Calculations on FePtPdCu (I-4m2) with DFT-PBEsol yield a volume of 13 Å³/atom.
With MACE-MPA-0+D3(BJ) (machine-learned potential), we obtain for C$_{14}$H$_8$ClNO$_2$ (P2$_1$2$_1$2$_1$) (under 4.5 GPa) (remark: doubtful: it relaxed to a cell whose proportions differ from the given one's by over 8%; without LO-TO splitting) a highest Γ-point phonon frequency of 3204 cm-1.
With r²SCAN+rVV10, we obtain for C10HgMn2O10 (P-1) (at 4.5 GPa) a volume of 12 Å³/atom. Experimentally, C10HgMn2O10 (P-1) at ambient pressure has a volume of 16.19 Å³/atom (diffraction).
With DFT-PBEsol, we obtain for CoPtFe$_3$Mn$_3$ (P4mm) (remark: doubtful) an E$_f$ of 0.0 eV atom⁻¹.
With PET-OMat-S (machine-learned potential), we obtain for ordered Sr$_{0.5}$Ca$_{0.5}$Ni$_4$Sn$_2$ (I422) (+2.4% equibiaxial strain in (110), other strain components zero) an energy difference ΔE with respect to the unstrained lattice of 13.31 meV per atom and an average in-plane stress (tensile positive) of 4.942 GPa.
With rev-vdW-DF2, we obtain for PdZrHfS$_6$ (P1) (+2% equibiaxial strain in (010), other strain components zero) a reciprocal of the direction-averaged inverse hole effective mass of 0.651 m0, an energy difference ΔE with respect to the unstrained lattice of 9.079 meV per atom and an average in-plane stress (tensile positive) of 3.592 GPa.
Calculations on TiSnPtSe6 (P312) (at 6 GPa) with r²SCAN+rVV10 yield a ΔV/V of -12.54 %.
With DFT-r2SCAN, we obtain for AgPdHf (I4mm) (uniaxially strained by +1% along [110]) a unit-cell parameter a of 3.481 angstrom, a cell parameter along the c axis of 8.707 angstrom, a density of 12.36 g/cm³, a ⟨d$_{NN}$⟩ of 2.801 angstrom, a min. Pd–1NN distance of 2.786 angstrom and a first-shell Pd bond distance (max.) of 3.024 angstrom.
Calculations on Ir$_6$CrMo (P4/mmm) with MACE-MPA-0 (machine-learned potential) yield a volume of 14 Å³/atom.
Calculations on Sc$_3$S (Cmcm) (uniaxially strained by -3% along [010]) with DFT-r2SCAN yield an electronic DOS in a window of about ±0.2 eV centered on the Fermi energy of 0.960 states/eV per atom, an energy difference ΔE with respect to the unstrained lattice of 6.318 meV per atom and a σ (uniaxial, tension positive) of -2.941 GPa.
Calculations on SnAu$_5$Mg (P4/mmm) with DFT-r2SCAN yield a volume of 19 Å³/atom.
Calculations on Pb2Ge3C (Cm) (at 4 GPa) with DFT-r2SCAN yield a first-shell Pb bond distance (max.) of 2.355 angstrom and a ΔV/V of -5.582 %.
With WC, we obtain for a sheet of ScGeBiTe$_4$ (under an in-plane biaxial strain of +1.5%) (remark: doubtful) an ionization potential (IP) of 5.8 eV.
Calculations on SeO$_2$ (P2$_1$2$_1$2$_1$) with HSE06+D3 yield a unit-cell parameter a of 4.328 angstrom, a cell parameter along the b axis of 5.225 angstrom, a cell parameter along the c axis of 8.029 angstrom, a density of 4.059 g/cm³, a ⟨d$_{NN}$⟩ of 1.669 angstrom and a min. O–1NN distance of 1.615 angstrom. In experiments on SeO2 (downeyite, P42/mbc), the density is 4.161 g/cm³ (X-ray).
With WC, we obtain for LiAgCrO4 (I-4) a photon energy at which the absorption coefficient reaches 10 μm⁻¹ of 2.151 eV, an optical reflectivity at a wavelength of 589 nm of 24.80 %, an index of refraction at 589 nm of 2.931, an optical constant k at λ = 589 nm of 0.370, an index of refraction at 193 nm of 2.041 and an optical constant k at λ = 193 nm of 0.892.
With PET-OMAD-S+D3(BJ) (machine-learned potential), we obtain for Bi$_2$O$_2$Se (I4/mmm) ([001]–[100] shear strain: +1.5%) an energy difference ΔE with respect to the unstrained lattice of 0.300 meV per atom and a shear stress of 0.372 GPa.
Calculations on Pt$_2$CoSc$_3$ (P4/mmm) (+0.75% equibiaxial strain in (001)) with CHGNet 0.3.0 (machine-learned potential) yield a volume of 17 Å³/atom.
Calculations on Cu$_2$V (Cmcm) (at the lattice parameters of VAu$_2$) with DFT-PBEsol yield an electronic DOS in a window of about ±0.4 eV centered on the Fermi energy of 0.985 states/eV per atom and a maximum spin magnetic moment on a single atom of 2.036 μB.
With DFT-r2SCAN, we obtain for ordered ScGa$_{0.5}$Al$_{1.5}$ (R$\bar{3}$m) an elastic modulus C$_{33}$ of 188.6 GPa, an elastic modulus C$_{44}$ of 77.97 GPa, a Poisson's ratio (Hill) of 0.185, a polycrystalline longitudinal sound velocity of 7.218 km/s, an isotropic aggregate V$_S$ of 4.486 km/s and an elastic-constant Debye temperature T$_D$ of 565.0 K.
Calculations on Co2Si-type Sr$_2$Ge (at the lattice parameters of Sr$_2$Si) with WC yield a CBM effective mass of 0.16 m0.
With DFT-r2SCAN, we obtain for Sn$_4$PdRhBa$_2$ (Amm2) (+3% equibiaxial strain in (100), other strain components zero) a calculated band gap E$_g$ of 0.0 eV.
Calculations on Be3CdS4 (P-43m) with DFT-r2SCAN yield a Poisson's ratio (Hill) of 0.288, a polycrystalline longitudinal sound velocity of 6.604 km/s, an isotropic aggregate V$_S$ of 3.600 km/s and an elastic-constant Debye temperature T$_D$ of 465.2 K.
With DFT-PBEsol, we obtain for Ti$_6$NO (R$\bar{3}$) an elastic modulus C$_{33}$ of 278.0 GPa, an elastic modulus C$_{44}$ of 94.40 GPa, a Poisson's ratio (Hill) of 0.287, a polycrystalline longitudinal sound velocity of 7.463 km/s, an isotropic aggregate V$_S$ of 4.077 km/s and an elastic-constant Debye temperature T$_D$ of 570.7 K.
With PET-OMAD-S (machine-learned potential), we obtain for Ag$_2$BeSiS$_4$ (C2) (C2 ordering) an E$_f$ of -0.5 eV atom⁻¹.
Calculations on delafossite AlCuO$_2$ (R$\bar{3}$m) with TASK yield a calculated band gap E$_g$ of 2.7 eV.
With vdW-DF-C09, we obtain for Pt3SeS3Te2 (P3m1) (P3m1 order with 17% unlike pairs) an electronic DOS in a window of about ±0.4 eV centered on the Fermi energy of 0.293 states/eV per atom.
Calculations on Pt$_6$CrV (P4/mmm) (-1.5% equibiaxial strain in (001)) with DFT-r2SCAN yield an electronic DOS in a window of about ±0.2 eV centered on the Fermi energy of 0.907 states/eV per atom, a spin polarization near the Fermi level of 45.01 %, a maximum spin magnetic moment on a single atom of 3.324 μB, an energy difference ΔE with respect to the unstrained lattice of 7.934 meV per atom and an average in-plane stress (tensile positive) of -6.051 GPa.
With DFT-r2SCAN, we obtain for In3GaN4 (R-3m) a density of 8.233 g/cm³, a ⟨d$_{NN}$⟩ of 2.263 angstrom, a unit-cell parameter a of 3.222 angstrom, a cell parameter along the c axis of 31.65 angstrom and an average of the 6 shortest interatomic distances from the N site of 2.281 angstrom.
Calculations on Co$_3$Fe$_3$Mn (Fmm2) (uniaxially strained by -1.2% along [010]) with MEAM (force field) yield a volume of 11 Å³/atom.
Calculations on LiCaH3 (Pm-3m) with DFT-PBEsol (remark: without LO-TO splitting) yield a highest Γ-point phonon frequency of 1261 cm-1.
With DFT-PBEsol, we obtain for KAgHgS2 (C2/m) (-1.5% biaxial strain in the (010) plane) (remark: doubtful) a reciprocal of the direction-averaged inverse hole effective mass of 0.201 m0.
Calculations on FeRh2In (P4/mmm) (spins 120° spiral) with DFT-PBEsol yield an electronic DOS in a window of about ±0.4 eV centered on the Fermi energy of 0.860 states/eV per atom, a maximum spin magnetic moment on a single atom of 3.189 μB and an energy referenced to the calculation started from parallel spins of -44.27 meV per Fe atom.